Computed values

half-Heusler ScPtSb by HSE06 → calculated Eg^dir 1.30 eV, calculated Eg^SOC 0.78 eV
orthorhombic BiSeBr (Pnma) by r²SCAN+rVV10 → calculated Eg^dir 1.96 eV [lab value: BiSeBr (Pnma): smallest direct gap = 1.54 eV (film, room-temperature photoluminescence peak)]
orthorhombic CdVO3Cl (Pnma) by HSE06 → calculated Eg^dir 4.33 eV, density 4.06 g/cm3, energy relative to competing phases 8 meV atom⁻¹
orthorhombic AgAlP2S6 (Fdd2) by HSE06 → calculated Eg^dir 3.15 eV, calculated Eg^SOC 3.13 eV
cubic ordered Mg0.25Cd0.75S (P-43m) by HSE06 → calculated Eg^dir 2.70 eV, calculated Eg^SOC 2.68 eV
Cs4SiTe4 (P-43n) by HSE06 → calculated Eg^dir 2.82 eV, calculated Eg^SOC 2.68 eV
ZrOTe (P4/nmm) by HSE06 → calculated Eg^dir 1.57 eV, calculated Eg^SOC 1.09 eV
CdZn3Te4 (I-42m) by HSE06+D3 → calculated Eg^dir 2.18 eV, calculated Eg^SOC 1.88 eV, density 5.88 g/cm3, energy relative to competing phases 6 meV atom⁻¹